- CdZnTe2 (R3m): DFT (PBEsol) single-crystal elastic constant C33 80.66 GPa, single-crystal elastic constant C44 15.83 GPa, Poisson's ratio (Hill) 0.324, polycrystalline P-wave velocity 3.441 km s⁻¹, isotropic aggregate V$_{S}$ 1.758 km s⁻¹, elastic Debye temperature θ$_{D}$ 186.5 K
- SrPd$_{2}$Ge$_{2}$ (I4/mmm): r2SCAN meta-GGA mean density of states in a window of roughly ±0.2 eV centred on E$_{F}$ 0.525 states/eV per atom
- zinc-blende ZnTe, +3% biaxial strain parallel to (001), zero out-of-plane strain: GW (G₀W₀@PBE) computed bandgap 1.86 eV; vs measured: unstrained ZnTe (F-43m): band gap = 2.26 eV (bulk)
- Li (Im-3m), at 0.5 GPa: DFT (PBEsol) bulk resistivity at room temperature 11.5 μΩ·cm; vs measured: Li (bcc, Im-3m) at ambient pressure: resistivity = 8.5 μΩ cm (273 K, limit for highest purity, annealed)
- zinc-blende BAs: DFT (PBEsol) Poisson's ratio (Hill) 0.146, Vickers hardness H$_{V}$ from an empirical formula 19.48 GPa, polycrystalline P-wave velocity 7.700 km s⁻¹, isotropic aggregate V$_{S}$ 4.957 km s⁻¹, elastic Debye temperature θ$_{D}$ 679.6 K; vs measured: Poisson's ratio = 0.22 (cubic), microindentation hardness = 19 GPa (sphalerite, approximate value), Debye temperature = 800 K (zincblende)
- CaMg2Bi2 (P-3m1), at 2 GPa: DFT (PBEsol) elastic Debye temperature θ$_{D}$ 227.7 K
- Tl$_{2}$SiF$_{6}$ (Fm$\bar{3}$m), lattice fixed to that of K$_{2}$SiF$_{6}$: DFT (PBE) m$_{h}$* (harmonic average over directions) 1.064 m0
- BeZnS$_{2}$ (P$\bar{4}$m2), -2.4% uniaxial strain parallel to [100]: DFT (PBEsol) m$_{h}$* (harmonic average over directions) 0.434 m0, energy relative to the unstrained structure 3.959 meV per atom, stress along the uniaxial loading direction (positive for tension) -3.115 GPa
- rock-salt ZrN, under biaxial strain of -1.5% in the (001) plane: PET-OMat-S (machine-learned potential) mean atomic volume 11.9 Å3/atom; vs measured: unstrained ZrN (Fm-3m): volume = 11.99 Å³/atom (diffraction)
- BeHgS$_{2}$ (P$\bar{4}$m2): DFT (PBEsol) E$_{form}$ -0.56 eV per atom
- CdSnS$_{2}$ (R3m), lattice fixed to that of CdZnS$_{2}$: DFT (PBEsol) mean density of states in a window of roughly ±0.2 eV centred on E$_{F}$ 0.438 states/eV per atom, mean Fermi velocity ⟨v$_{F}$⟩ 4.673 10⁵ m/s
- rock-salt LiCl (Fm$\bar{3}$m): DFT (PBEsol) (remark: doubtful) m$_{h}$* (harmonic average over directions) 1.108 m0
- B3 BeS, +1% uniaxial strain parallel to [110]: HSE06@PBE computed minimum direct energy gap 6.772 eV
- hcp Re (P6$_{3}$/mmc), 5 GPa: EAM (force field) mean atomic volume 14.5 Å3/atom; vs measured: Re (P63/mmc) at ambient pressure: volume = 14.71 Å³/atom (diffraction)
- BeTe (F$\bar{4}$3m), +0.5% uniaxial strain parallel to [111]: PBE+SOC computed minimum direct energy gap 3.241 eV; vs measured: unstrained BeTe (zinc blende, F-43m): smallest direct gap = 4.1 eV (300 K, optical reflection)
- AlSb (F-43m), at 8 GPa: r2SCAN meta-GGA computed bandgap 1.33 eV; vs measured: AlSb (zincblende, F-43m) at ambient pressure: band gap = 1.62 eV